Computed values

formula  space group  case  method  remark  result  observed
SrNiGe2  Cmcm  -  TM  doubtful: it includes the strain energy of another functional's geometry  ΔHf -0.57 eV per atom  -
AlF₅Nb  Immm  -  r²SCAN  doubtful: a missing or small moment may come from starting with too little spin, or none  density 3.928 g cm⁻³; mean nearest-neighbour distance 1.825 angstrom; unit-cell parameter a 3.391 angstrom; lattice parameter b 6.830 angstrom; lattice constant c 7.844 angstrom; mean distance d_avg of the 6 nearest atoms from the Nb site 2.255 angstrom  -
HfN₂VW₂  Amm2  -  HSE  -  N(E) within ~0.2 eV of EF 0.397 states/eV per atom  -
CuAlS2  R3m  -  LAK  -  average volume per atom 19.2 Å³/atom  CuAlS2 (I-42d): volume 18.38 Å³/atom (diffraction)
AgTaO3  Pm-3m  on the lattice of KTaO3  HSE  -  single-crystal elastic constant C44 73.19 GPa; ν_VRH 0.288; speed of sound (longitudinal, polycrystalline) 6.210 km/s; transverse sound velocity vt of the polycrystalline aggregate 3.386 km/s; Debye temperature ΘD from the average sound velocity 482.3 K  -
SSe  P1  pressure: 1.5 GPa  HSE06+D3  -  effective mass of electrons 0.74 m0  -
As₃InTi₄  P6₃/mmc  under biaxial strain of +3% in the (112̄0) plane, other dimensions fixed  PET-OMat-S (machine-learned potential)  -  strain energy 21.39 meV/atom; average in-plane stress (σxx + σyy)/2 (tensile > 0) 5.770 GPa  -
GaS  R3̄m  under uniaxial strain of +1.2% in the [112̄0] direction  HSE06+D3  -  average volume per atom 22.0 Å³/atom  unstrained GaS (P63/mmc): volume 21.57 Å³/atom (diffraction)
Ta5NbC3  P31m  on the lattice of Hf5NbC3  r²SCAN  -  N(E) within ~0.2 eV of EF 0.293 states/eV per atom  -
AsK₃P₂  C2/c  +1.6% [100] uniaxial strain, lateral dimensions fixed  r²SCAN  doubtful  hole eff. mass (directional harmonic avg.) 2.300 m0  -
S₈TiW₃  P6̄m2  -  r2SCAN+D3(BJ)  -  computed bandgap 0.00 eV  -
FePd7  I4/mmm  -  HSE  -  average volume per atom 14.7 Å³/atom  -
C₁₃H₁₆Ru  P1̄  pressure: 4 GPa  r2SCAN0  -  computed bandgap 5.05 eV  -
GeO₆PbTe  P312  -  r²SCAN  -  effective mass of electrons 0.42 m0  -
C₁₈H₁₄O₂S₂  P1̄  -  PBEsol+D3  doubtful: it includes the strain energy of another functional's geometry  ΔHf 0.03 eV per atom  -
Al₂CoPt  P2₁  under uniaxial strain of +1.5% in the [100] direction  HSE  doubtful  strain energy 2.270 meV/atom; σ (uniaxial, tension positive) 3.523 GPa  -
FeCo5Cd2  I4/mmm  -  LDA  -  average volume per atom 12.1 Å³/atom  -
C₆FeGe₂P₆  P3̄  with the lattice vectors of FePb₂C₆P₆  r2SCAN0  -  computed Eg^dir 2.464 eV  -
NaLiGeTeO6  R3  -2% biaxial strain in the (0001) plane  HSE  -  unit-cell parameter a 4.957 angstrom; lattice constant c 16.15 angstrom; density 4.728 g cm⁻³; mean nearest-neighbour distance 1.919 angstrom; shortest bond length from Li to its first coordination sphere 1.908 angstrom; d_max from Li to its first coordination shell 1.908 angstrom  -
CaCs₂Mg₂Te₄  C2/m  -  PET-OMat-S (machine-learned potential)  -  ΔHf -1.19 eV per atom  -
O₃S  Cmcm  -  HSE06+BSE  -  Eb (lowest direct exciton) 4.344 eV  -
F₆RaV  R3̄m  -  r²SCAN  -  ΔHf -3.62 eV per atom  -
S₄Se₂Sn₂Ti  C2/m  with the lattice vectors of ZrSn₂S₄Se₂  HSE  -  computed Eg^dir 0.980 eV  -
Te₄Ti₂V  P1̄  ε_biax = +1.6% in the (001) plane  GGA-PBEsol  -  N(E) within ~0.4 eV of EF 0.768 states/eV per atom; largest atomic spin magnetic moment 1.872 μ_B; strain energy 3.477 meV/atom; average in-plane stress (σxx + σyy)/2 (tensile > 0) 1.449 GPa  -